At the r2SCAN level, tetragonal InTaZr₂ (P4/mmm, #123) shows a shortest Zr–Ta bond length of 2.97 Å and a shortest Zr–In bond length of 3.09 Å.
At the r2SCAN+rVV10 level, orthorhombic CdTe (Pbca, #61) shows a convex hull distance ΔE_hull of 53 meV/atom, a cohesive energy of 2.38 eV atom⁻¹, a density ρ of 5.70 g/cc and a formation energy E_f calculated with spin–orbit coupling (SOC) of -0.456 eV atom⁻¹. When CdTe (ZnS type, F-43m) is measured, the cohesive energy is 99 kcal/mol (atomization enthalpy at 298 K, thermochemical cycle). When CdTe (cubic, F-43m) is measured, the formation enthalpy is -100.8 kJ/mol (298 K). When CdTe (zincblende, F-43m) is measured, the density is 5.854 g/cm³.
At the r2SCAN level, cubic AuIrTi₆ (Pm3̄, #200) shows a distance between nearest titanium atoms of 2.49 Å, a shortest Ti–Ir bond length of 2.82 Å and a shortest Ti–Au bond length of 2.83 Å.
At the r2SCAN level, orthorhombic PdRhGe (Pnma, #62) shows a density of states at the Fermi level of 0.47 per eV per atom.
According to r2SCAN, tetragonal KRb₂AsO₄ (I4̄2m, #121) has a 4p-projected electron count per Rb site in the occupied bands of 5.9, a centroid of the occupied Rb 4p PDOS (E_VBM = 0) of -9.34 eV, a 3p-projected electron count per K site in the occupied bands of 6.0, a centroid of the occupied K 3p PDOS (E_VBM = 0) of -12.70 eV, a 4s-projected electron count per As site in the occupied bands of 0.5 and a centroid of the occupied As 4s PDOS (E_VBM = 0) of -7.09 eV.
According to r2SCAN, hexagonal Al₅Mn (P6₃22, #182) has a ΔEf of -0.11 eV atom⁻¹.
At the HSE06 level, trigonal SrTlIO₆ (P3̄1c, #163) shows a calculated Eg (direct) of 3.30 eV, a calculated fundamental gap including spin–orbit effects of 3.27 eV and a calculated minimum direct band gap with spin-orbit coupling of 3.28 eV.
At the r2SCAN level, tetragonal Cu₂NbTiGe₄ (P4mm, #99) shows a Nb quadrupolar coupling magnitude of 18.3 MHz, a highest ν_NQR(Nb) of 3.06 MHz, a copper electric field gradient (Vzz) of 1.75 ×10²¹ V/m², an EFG asymmetry parameter η at the Cu site of 0.01, a Cu quadrupolar coupling magnitude of 9.30 MHz and a highest ν_NQR(Cu) of 4.65 MHz.
According to r2SCAN, Zr5Ge2Bi2 (Cmce) has a N(EF) including spin-orbit coupling of 0.62 per eV per atom.
At the r2SCAN level, orthorhombic ordered In₁.₅Al₀.₅F₃ (Immm, #71) shows an electron effective mass along c of 0.51 m_0, a me*[100] of 0.54 m_0 and an electron effective mass along [010] of 0.71 m_0.
According to r2SCAN, orthorhombic IrZrP (Pnma, #62) has a CIE 1976 lightness of 78, an a* (CIELAB colour) of 2, a colour coordinate b* of 4 and a C* (CIELAB color) of 5.
At the r2SCAN shifted to the HSE06 gap level, rhombohedral CsHf₂As₃O₁₂ (R3̄c, #167) shows a long-wavelength refractive index of 1.71, an optical permittivity ε_opt of 2.92, an index of refraction n for 589 nm light of 1.73, a static electronic birefringence of 0.034, a Δn(589 nm) of 0.036 and an Abbe number of 52.
According to r2SCAN+rVV10, La2SnSe4 (C2/m) has a mean La Bader volume of 23.0 Å³, a mean Sn Bader volume of 24.2 Å³ and a mean Se Bader volume of 38.5 Å³.
At the r2SCAN+rVV10 level, hexagonal CeOBr₂ (P6₃/mmc, #194) shows a 5d-projected electron count per Ce site in the occupied bands of 1.5, a centroid of the occupied Ce 5d PDOS (E_VBM = 0) of -2.93 eV, a 4f-projected electron count per Ce site in the occupied bands of 0.9, a centroid of the occupied Ce 4f PDOS (E_VBM = 0) of -1.54 eV, a 2p-projected electron count per O site in the occupied bands of 4.5 and a centroid of the occupied O 2p PDOS (E_VBM = 0) of -2.79 eV.
At the r2SCAN+rVV10 level, triclinic C₈H₁₈BBr₂NO₂ (P1̄, #2) shows a shear elastic modulus of 5.2 GPa, a modulus of elasticity in tension of 13.3 GPa, a Poisson's coefficient ν of 0.27, a density ρ of 1.79 g/cc, a bulk modulus −V(∂P/∂V) of 9.4 GPa and an A^U of 1.4.
At the r2SCAN level, orthorhombic PtNb₄C₂ (Cmcm, #63) shows a N(EF) including spin-orbit coupling of 0.42 per eV per atom and a cohesive energy with SOC of 7.18 eV atom⁻¹.
According to r2SCAN, Pd13In2 (P-1) has a (ρλ)_max (worst transport axis) of 14.0 ×10⁻¹⁶ Ω m².
At the HSE06 level, monoclinic CuP₂ (P2₁/c, #14) shows a calculated Eg (direct) of 1.56 eV and a calculated fundamental gap including spin–orbit effects of 1.53 eV. In experiments on CuP2 (P21/c), the band gap is 1.55 eV (optical absorption edge at room temperature).
According to r2SCAN, orthorhombic TaSr₂KO₅ (Immm, #71) has a convex hull distance ΔE_hull of 4 meV/atom, a cohesive energy of 5.95 eV atom⁻¹, a density ρ of 5.54 g/cc and a formation energy E_f calculated with spin–orbit coupling (SOC) of -2.991 eV atom⁻¹.
According to HSE06, monoclinic CrPt₂S₆ (C2/m, #12) has a calculated energy gap of 0.00 eV.
At the r2SCAN+rVV10 level, triclinic MnO₂F₄ (P1̄, #2) shows a bulk modulus B0 of 24 GPa.
At the r2SCAN level, monoclinic PdNi₃TiHf₂As₄ (Pm, #6) shows a N(EF) including spin-orbit coupling of 0.13 per eV per atom.
According to r2SCAN+U, orthorhombic MnLa₃SrLiO₈ (Amm2, #38) has a convex hull distance ΔE_hull of 5 meV/atom and a density ρ of 6.30 g/cc.
According to r2SCAN, orthorhombic Ni₂P (Pnma, #62) has a bare intraband plasma frequency ħω_p of 4.00 eV, a lowest principal unscreened plasma frequency of 3.66 eV, a lowest volume plasmon energy Ep of 21.30 eV, a plasmonic quality factor −ε1/ε2 at 633 nm of 0.03, a solar energy absorption of an opaque layer of 45 % and a visible light transmission (VLT) through a 10 nm film of 29 %.